## CsKNO₈Br (I4̄m2, No. 119)
SevenNet-0 (machine-learned potential) results
shear modulus (Hill average): 6.24 GPa
Young's modulus (Hill average): 16.76 GPa
elastic constant C11: 33.92 GPa
elastic constant C12: 13.82 GPa
elastic constant C13: 10.48 GPa
elastic constant C33: 25.48 GPa

## BiTeF (P63mc)
PET-MAD-S 1.6+D3(BJ) (machine-learned potential) results
shear modulus (Hill average): 10.23 GPa
Young's modulus (Hill average): 27.66 GPa
elastic constant C11: 78.58 GPa
elastic constant C12: 31.46 GPa
elastic constant C13: 16.83 GPa
elastic constant C33: 30.78 GPa

## TaSi₄CGe₄ (Cm, No. 8)
PET-MAD-S 1.6 (machine-learned potential) results
shear modulus (Hill average): 37.27 GPa
Young's modulus (Hill average): 97.95 GPa
Poisson's ratio (Hill average): 0.314
longitudinal speed of sound in a polycrystal: 5.179 km/s
transverse speed of sound in a polycrystal: 2.695 km/s
elastic Debye temperature: 334.8 K

## Mg₃O₂Te (P3̄m1, No. 164)
DFT-PBE results
remark: doubtful: differences from other cells or methods may come from unequal k-meshes, smearings or other settings
shear modulus (Hill average): 29.70 GPa
Young's modulus (Hill average): 79.73 GPa
elastic constant C11: 119.9 GPa
elastic constant C12: 66.29 GPa
elastic constant C13: 66.25 GPa
elastic constant C33: 120.9 GPa

## Ba₃In₂O₅Cl₂ (I4/mmm, No. 139)
PW91 results
shear modulus (Hill average): 29.34 GPa
Young's modulus (Hill average): 76.28 GPa
elastic constant C11: 117.8 GPa
elastic constant C12: 78.55 GPa
elastic constant C13: 33.67 GPa

## 2H-Si₀.₅Ge₀.₅
DFT-PBE results
shear modulus (Hill average): 55.94 GPa
Young's modulus (Hill average): 133.9 GPa
Poisson's ratio (Hill average): 0.197
Vickers hardness (empirical estimate): 8.447 GPa
longitudinal speed of sound in a polycrystal: 6.257 km/s

## 6H-ZnS (P6₃mc, No. 186), started as P63mc (form 1)
DFT (LDA) results
shear modulus (Hill average): 35.20 GPa
Young's modulus (Hill average): 92.82 GPa
elastic constant C11: 135.8 GPa
elastic constant C12: 66.27 GPa
elastic constant C13: 52.91 GPa
experiment: ZnS (F-43m): shear modulus = 31.5 GPa (295 K, Voigt-Reuss-Hill average of measured elastic constants), Young's modulus = 87.6 GPa

## GaAs (P6₃mc, No. 186), on the lattice of InAs
RPBE results
remark: doubtful
shear modulus (Hill average): 25.37 GPa
Young's modulus (Hill average): 50.34 GPa
elastic constant C11: 51.95 GPa
elastic constant C12: 0.88 GPa
elastic constant C13: -3.25 GPa
elastic constant C33: 56.03 GPa
experiment: unstrained GaAs (F-43m): shear modulus = 46.6 GPa; unstrained GaAs (zincblende, F-43m): Young's modulus = 120 GPa

## BaHg₂SnSe₄ (I222, No. 23)
PET-OMat-S (machine-learned potential) results
shear modulus (Hill average): 13.29 GPa
Young's modulus (Hill average): 34.73 GPa
Poisson's ratio (Hill average): 0.306
longitudinal speed of sound in a polycrystal: 2.699 km/s
transverse speed of sound in a polycrystal: 1.425 km/s
elastic Debye temperature: 151.2 K

## In₆PAs₄Sb (R3, No. 146)
MACE-MPA-0 (machine-learned potential) results
shear modulus (Hill average): 21.49 GPa
Young's modulus (Hill average): 56.54 GPa
elastic constant C11: 79.74 GPa
elastic constant C12: 42.74 GPa
elastic constant C13: 28.44 GPa
elastic constant C33: 100.7 GPa

## MnFe2 (P-3m1)
PET-OMat-S (machine-learned potential) results
shear modulus (Hill average): 55.77 GPa
Young's modulus (Hill average): 130.9 GPa
elastic constant C11: 195.8 GPa
elastic constant C12: 29.79 GPa
elastic constant C13: -20.85 GPa
elastic constant C33: 234.7 GPa

## Co2NiPt (I4/mmm)
PET-OMat-S (machine-learned potential) results
shear modulus (Hill average): 94.40 GPa
Young's modulus (Hill average): 238.0 GPa
elastic constant C11: 250.8 GPa
elastic constant C12: 148.5 GPa
elastic constant C13: 113.0 GPa
elastic constant C33: 245.7 GPa

## HfSn2TiO8 (C2/m)
SevenNet-l3i5 (machine-learned potential) results
shear modulus (Hill average): 89.87 GPa
Young's modulus (Hill average): 232.8 GPa
Poisson's ratio (Hill average): 0.295
longitudinal speed of sound in a polycrystal: 6.787 km/s
transverse speed of sound in a polycrystal: 3.657 km/s
elastic Debye temperature: 528.2 K

## ordered InSe₀.₅S₀.₅ (P3̄m1, No. 164)
PET-MAD-S 1.6+D3(BJ) (machine-learned potential) results
shear modulus (Hill average): 16.20 GPa
Young's modulus (Hill average): 41.53 GPa
elastic constant C11: 73.82 GPa
elastic constant C12: 26.88 GPa
elastic constant C13: 13.87 GPa
elastic constant C33: 43.17 GPa

## InGa₇Te₃Se₅ (P3m1, No. 156)
PET-MAD-S 1.6+D3(BJ) (machine-learned potential) results
shear modulus (Hill average): 17.95 GPa
Young's modulus (Hill average): 44.71 GPa
elastic constant C11: 82.87 GPa
elastic constant C12: 21.75 GPa
elastic constant C13: 9.81 GPa
elastic constant C33: 37.94 GPa

## Ir
GFN1-xTB (tight binding) results
shear modulus (Hill average): 108.6 GPa
Young's modulus (Hill average): 278.3 GPa
elastic constant C11: 350.4 GPa
elastic constant C12: 142.9 GPa
elastic constant C44: 111.9 GPa
Poisson's ratio (Hill average): 0.281
experiment: shear modulus = 220 GPa (fcc), Young's modulus = 517 GPa (fcc, 293 K, static), C11 = 599.47 GPa (single crystal, 298 K), C12 = 242 GPa (single crystal, 300 K), C44 = 256 GPa (fcc, 298 K), Poisson's ratio = 0.26